At the PET-OMAD-S (machine-learned potential) level, Ga₄AlBN₆ [R3, #146] (under an applied pressure of 6 GPa) shows a volume of 10 Å³ per atom. At the PBEsol level, LiSeSbS [Pm, #6] (shear strain of +4.5% between the [001] and [010] directions) shows a mean distance to the nearest neighbour of 2.539 Å, a shortest distance from Sb to its first shell of neighbours of 2.387 Å and a longest distance from Sb to its first shell of neighbours of 2.387 Å. According to CHGNet 0.3.0 (machine-learned potential), ordered In₀.₂Ga₀.₈Sb [R3m, #160] (ε_biax = +2.4% in the (0001) plane) has a volume of 32 Å³ per atom. According to HSE06, Au₂CdSiTe₄ [I4̄2m, #121] (cell parameters taken from Au₂ZnSiTe₄) has a calculated smallest direct gap of 0.510 eV. At the LAK level, Cs2PtCl2Br2 [Pmm2] shows a formation energy of -1.6 eV per atom. According to GFN1-xTB (tight binding), Pd has a volume of 16 Å³ per atom. Experiment gives it a volume of 14.75 Å³/atom (diffraction). At the r2SCAN level, Sr₃SeTe₂ [C2/m, #12] shows a static dielectric constant of 11. According to RPA@r2SCAN, CsH₂P [Cm, #8] has a formation energy of -0.4 eV per atom. At the PBEsol level, chalcopyrite CuAlS₂ [I4̄2d, #122] ([001] axis strained uniaxially by +2%) shows a static dielectric constant of 9. In the lab, unstrained CuAlS2 (I-42d) shows a static permittivity of 7. According to vdW-DF-cx, Mg₃Au₂Cu intermetallic [Cmmm, #65] has a calculated band gap of 0.0 eV. According to PBEsol, InAl2PSb2 [P3m1] has a density of states within about 0.2 eV of the Fermi level of 0.048 states/eV per atom, a shear modulus (Hill average) of 26.98 GPa, a Young's modulus (Hill average) of 69.68 GPa, an elastic constant C11 of 93.00 GPa, an elastic constant C12 of 37.56 GPa and an elastic constant C13 of 32.26 GPa. According to PBEsol, Nb₂VS₃ (niobium vanadium sulfide) [R32, #155] has a longitudinal speed of sound in a polycrystal of 7.326 km/s, a transverse speed of sound in a polycrystal of 4.196 km/s and an elastic Debye temperature of 569.9 K.